DFT results

SrCaAlNbO6 (space group F-43m, #216)
functional: r2SCAN meta-GGA
remark: doubtful
reciprocal of the direction-averaged inverse hole effective mass: 1.161 m0

NbIr (space group P2/m, #10)
functional: PET-OMat-S (machine-learned potential)
V/N: 16.3 Å^3/atom
measured: NbIr (P4/mmm): volume = 15.67 Å³/atom (diffraction)

PbSn2HgTe4 (space group P2/m)
functional: r2SCAN+SOC
V/N: 31.8 Å^3/atom

ordered Mo0.5W0.5Se1.5Te0.5 (space group P3m1, #156)
functional: r2SCAN+D3(BJ)
lowest ω_opt(Γ) (< 0 if imaginary): 23.62 cm^-1